DFT results

With rVV10, we obtain for C24H18N6 (space group P-1) (remark: without LO-TO splitting) a top zone-centre optical mode of 3193 1/cm.

Calculations on the cesium vanadium chloride CsVCl6 (space group F-43m) with MS-B86bl yield a formation energy from the elements of -1.24 eV/atom.

With DFT (PBEsol), we obtain for Al4As3CdSbSe (space group Pm) (+0.75% biaxial strain in the (100) plane) a CBM effective mass of 0.09 mₑ.

With DFT (PBEsol), we obtain for Ni3CdAl2 intermetallic (space group P4/mmm) a V/N of 12.6 Å^3/atom.

With DFT (LDA), we obtain for ordered Ta0.5Nb0.5Ir3 (space group P-6m2) (+4.5% biaxial strain in the (0001) plane) a N(E) within ~0.2 eV of E_F of 0.483 states/eV per atom.

Calculations on ordered PbAgBiSe1.5S1.5 (space group Pm) with DFT (PBEsol) yield a formation energy from the elements of -0.32 eV/atom.

With WC, we obtain for BaSr2CdTe4 (space group P2/m) a hole eff. mass (directional harmonic avg.) of 0.251 mₑ.

Calculations on pyrite-type GeO2 with hybrid DFT (HSE06) yield a V/N of 8.6 Å^3/atom. As measured, GeO2 (P42/mnm) has a volume of 9.21 Å³/atom (diffraction).

Calculations on Cu2HgSnTe4 (space group I-42m) with hybrid DFT (HSE06) yield a calculated electronic band gap of 0.36 eV.

With vdW-DF2, we obtain for orthorhombic GeS (space group Pnma) (+3.6% shear strain between [100] and [010]) a CBM effective mass of 0.43 mₑ.

Calculations on Br3F (space group Cmc21) with HSE06+D3 yield a CBM effective mass of 0.95 mₑ.

Calculations on the ytterbium nickel arsenide YbNiAs (space group P-62m) (at 6 GPa) with LAK yield a N(E) within ~0.2 eV of E_F of 0.478 states/eV per atom.